First-principles data

We ran HSE06 on Rb2PbCdBr6 in P4/mmm, #123 (under 1.5 GPa) and found that its theoretical minimum direct band gap is 2.523 eV.

We ran HSE03 on HfZrTiSiO8 in I-4m2, #119 ((110) plane strained biaxially by +2%) and found that its theoretical minimum direct band gap is 4.926 eV.

When GeSi2O6 in C2 (+2.4% biaxial strain in the (001) plane) is calculated with PW91, the theoretical minimum direct band gap is 4.959 eV.

When TiF2Cl2 in Cmmm, #65 ((010) plane strained biaxially by +1%) is calculated with PBE0, the theoretical minimum direct band gap is 3.435 eV.

When Hf3ZrO8 in P-4m2, #115 is calculated with HSE06@PBE, the theoretical minimum direct band gap is 6.464 eV.

We ran HSE06@PBE on Cd5HgZn2Se8 in P3m1 (+2% uniaxial strain along [0001]) and found that its theoretical minimum direct band gap is 0.824 eV.

When ScInN2 in R-3m, #166 ((10-10) plane strained biaxially by -2%) is calculated with PBEsol, the theoretical minimum direct band gap is 2.428 eV.

When Br2Cl3F3 in Cm is calculated with PBE0, the theoretical minimum direct band gap is 3.753 eV.

When Zn3S2Se in I-4m2, #119 is calculated with PBE, the theoretical minimum direct band gap is 1.587 eV.

When layered Li2MnO3 ((001) plane strained biaxially by -3%) is calculated with LDA, the theoretical minimum direct band gap is 1.514 eV. In the lab, unstrained Li2MnO3 (C2/m) shows an optical gap of 2.03 eV (roughly, at an unstated temperature, from the optical absorption edge).

We ran PBEsol on MgGa2S2Se2 in C2, #5 ((001) plane strained biaxially by +0.75%) and found that its theoretical minimum direct band gap is 2.202 eV.

We ran HSE06 on NaSrIn3P4 in P-43m, #215 ((001) plane strained biaxially by +2%) and found that its theoretical minimum direct band gap is 0.798 eV.